Simulation summary

Task: estimate the SevenNet-0 (machine-learned potential) result for 2H-AgCoO$_{2}$ (space group P6$_{3}$/mmc, hexagonal) ((0001) in-plane biaxial strain of +0.75%).
Answer: atomic volume 11.7 Å³/atom

Task: estimate the GGA-PBEsol result for beta-NaFeO2-type ZnGeN$_{2}$ ((001) in-plane biaxial strain of -1.5%).
Answer: atomic volume 11.1 Å³/atom
Measurements on unstrained ZnGeN2 (Pna21) find a volume of 11.40 Å³/atom (diffraction).

Q: What does SevenNet-l3i5 (machine-learned potential) give for Hf$_{2}$Zr$_{2}$C$_{3}$N (space group R-3m, rhombohedral) ((0001) in-plane biaxial strain of -1.2%)?
A: The atomic volume is 12.5 Å³/atom.

Task: estimate the PET-OMat-S (machine-learned potential) result for CuAu-ordered InGaSb$_{2}$.
Answer: atomic volume 33.2 Å³/atom